Q: What does PBEsol give for Mg4AuCu2Ga [R-3m]?
A: The volume is 16.4 Å³ per atom.

Q: What does r²SCAN+rVV10 give for CaAg2Si2 [I4/mmm] ((100) plane strained biaxially by +1.2%)?
A: The volume is 19.1 Å³ per atom.

Task: estimate the PBEsol result for CoPd [Pmma] (at p = 20 GPa).
Answer: volume 11.8 Å³ per atom

Q: What does HSE06+D3 give for C6H11NSe5 [P1] (at p = 8 GPa)?
A: The volume is 9.8 Å³ per atom.

Q: What does r2SCAN give for Sb3Se4 [P63/m]?
A: The volume is 28.5 Å³ per atom.

Task: estimate the PET-OMAD-S (machine-learned potential) result for Ti8PdAuZn2 [I4/mmm].
Answer: volume 15.9 Å³ per atom

Task: estimate the SevenNet-0 (machine-learned potential) result for Ag7Pb3 [C2/m].
Answer: volume 21.7 Å³ per atom

Task: estimate the PET-OMat-S+D3(BJ) (machine-learned potential) result for GaAlSe3 [Cmc21] (+2.4% biaxial strain in the (010) plane).
Answer: volume 23.4 Å³ per atom

Q: What does PBEsol give for HfTaSiGe [P21/m]?
A: The volume is 16.5 Å³ per atom.

Task: estimate the SevenNet-l3i5 (machine-learned potential) result for Hf3Ga5 [Pmmm].
Answer: volume 17.9 Å³ per atom

Q: What does r2SCAN give for Cu2MoO4 [C2/c]?
A: The volume is 14.0 Å³ per atom.

Q: What does MEAM (force field) give for TiAl3-type VPt3 ((001) plane strained biaxially by +1.2%)?
A: The volume is 14.7 Å³ per atom.
In the lab, unstrained VPt3 (I4/mmm) shows a volume of 14.36 Å³/atom (diffraction).

Task: estimate the PET-MAD-S 1.6 (machine-learned potential) result for RbLiHfF6 [P312].
Answer: volume 17.0 Å³ per atom

Q: What does HSE06 give for Li6PS5Cl [F-43m]?
A: The volume is 20.4 Å³ per atom.

Task: estimate the r²SCAN-L result for Hf3Pt2NiGe3 [P3m1].
Answer: volume 18.5 Å³ per atom

Q: What does MS-B86bl give for InAl3PAs3 [P3m1]?
A: The volume is 24.0 Å³ per atom.